Simulation summary

Sr2HfSnO6 (C2/m), external pressure of 12 GPa by DFT-PBE → atomic volume 13 Å3/atom
Cu3BiS3 (P212121), -2.4% isotropic strain within the (100) plane by DFT-PBE → atomic volume 19 Å3/atom [lab value: unstrained Cu3BiS3 (P212121): volume 19.26 Å³/atom (diffraction)]
ordered YIn0.5Ga0.5O3 (P-6m2), uniaxial [11-20] strain of +1% by DFT-PBEsol → atomic volume 13 Å3/atom
SnC (R-3m) by DFT-PBEsol → atomic volume 16 Å3/atom